crystal & space group & case & expt. & method & remark & result \\
\hline
vacancy-ordered double perovskite rubidium hexachlorostannate & Fm3̄m & -1% uniaxial strain along [001] & unstrained Rb2SnCl6 (Fm-3m): optical gap = 4.42 eV (powder, diffuse reflectance) & RS-DDH & - & calculated lowest direct bandgap 5.455 eV \\
Sn₂Ge₂S₃Se & Cm & -1% biaxial strain in the (001) plane & - & r²SCAN & doubtful: it relaxed to a cell whose proportions differ from the given one's by over 8% & calculated lowest direct bandgap 0.430 eV \\
2H-SnS2 & P-3m1 & -1.6% biaxial strain in the (10-10) plane & unstrained SnS2 (CdI2 type (C6), P-3m1): smallest direct gap = 2.88 eV (direct transition, optical absorption) & r2SCAN+rVV10 & - & calculated lowest direct bandgap 2.229 eV \\
Na₂TaBiO₆ & R3 & at 4 GPa & - & HSEsol & - & calculated lowest direct bandgap 3.295 eV \\
c-hafnium(IV) nitride & - & - & band gap = 1.8 eV (at an unstated temperature, by x-ray absorption and emission) & HSE & - & calculated lowest direct bandgap 1.925 eV \\
Pb₆S₅Te & C2/m & - & - & B1WC & - & calculated lowest direct bandgap 0.886 eV \\
Mg2GeO4 & Imma & - & Mg2GeO4 (spinel, Fd-3m): optical gap = 5.1 eV (film, spectroscopic ellipsometry) & AM05+U & - & calculated lowest direct bandgap 3.352 eV \\
BaBi₂ZrO₆ & R3̄ & - & - & HISS+SOC & - & calculated lowest direct bandgap 4.245 eV \\
cesium hexafluorobromate & R3̄m & +2.25% biaxial strain in the (11-20) plane & - & HISS+SOC & - & calculated lowest direct bandgap 5.814 eV; strain energy Es 0.925 meV per atom; mean in-plane stress σ∥ (positive = tensile) 0.315 GPa \\
Cs2KRbAu2P2 & Pm & at 2 GPa & - & evGW@r2SCAN & - & calculated lowest direct bandgap 1.836 eV \\
CaCd₂Ga₂N₄ & Cm & on the lattice of CaMg2Ga2N4 & - & GW (G0W0 from r2SCAN) & - & calculated lowest direct bandgap 1.541 eV \\
Ta₂WO₈ & Cm & - & - & HISS & - & calculated lowest direct bandgap 4.337 eV \\
NaF₂ & C2/m & - & - & GGA-PBEsol & - & calculated lowest direct bandgap 1.413 eV \\
Li₂SrI₄ & C2/m & on the lattice of Li2CaI4 & - & LC-ωPBE & - & calculated lowest direct bandgap 9.956 eV \\
Bi₃O₄Cl & P4/mmm & - & - & HSE & - & calculated lowest direct bandgap 2.542 eV \\
germanium carbide & R3̄m & - & - & r²SCAN & - & calculated lowest direct bandgap 1.962 eV \\
Al₃PAsSb & C222₁ & - & - & HSE & - & calculated lowest direct bandgap 1.845 eV \\
SrCa₂NAs & P4/mmm & on the lattice of SrCa2NSb & - & WC & - & calculated lowest direct bandgap 0.270 eV \\
TiGeO₄ & I4̄m2 & -2% biaxial strain in the (001) plane & - & GGA-PBEsol & - & calculated lowest direct bandgap 2.692 eV \\
LaNbSe₄ & P2/c & - & - & HSE & - & calculated lowest direct bandgap 1.337 eV \\
HfS2 & R-3m & at 0.5 GPa & - & GW (G0W0 from r2SCAN) & - & calculated lowest direct bandgap 3.325 eV \\
BaCa₂P₂ & P3̄m1 & -1.5% uniaxial strain along [11-20] & - & GGA-PBEsol & - & calculated lowest direct bandgap 1.322 eV \\
SrGeTe2 & R-3m & - & - & HSE & - & calculated lowest direct bandgap 2.165 eV; hole effective mass (harmonic mean over directions) 0.546 m_e \\
Mg₂ZnSSe₂ & P3m1 & - & - & GGA-PBEsol & - & calculated lowest direct bandgap 1.899 eV \\
ordered CsCl₀.₂I₀.₈ & Immm & on the lattice of Rb5ClI4 & - & RS-DDH & - & calculated lowest direct bandgap 6.500 eV \\
Ge₃P₄ & P4̄3m & - & - & GW (G0W0 from HSE06) & - & calculated lowest direct bandgap 1.026 eV \\
ZnZrF6 & R-3 & - & - & GGA-PBEsol & - & calculated lowest direct bandgap 6.310 eV \\
Al₃B₂As₅ & Imm2 & +1.5% biaxial strain in the (100) plane & - & HSE & - & calculated lowest direct bandgap 1.481 eV; strain energy Es 6.034 meV per atom; mean in-plane stress σ∥ (positive = tensile) 3.346 GPa \\
NaIrSe₂ & R3̄m & - & - & HSE & - & calculated lowest direct bandgap 1.928 eV \\
Li₃LaP₂ & P3̄m1 & - & - & r2SCANh & - & calculated lowest direct bandgap 1.619 eV \\
MgS & Pmmn & - & - & HSE & - & calculated lowest direct bandgap 4.486 eV \\
Hg₂Pb₅S₄Se₃ & R3m & - & - & HSE & - & calculated lowest direct bandgap 1.135 eV; hole effective mass (harmonic mean over directions) 0.658 m_e \\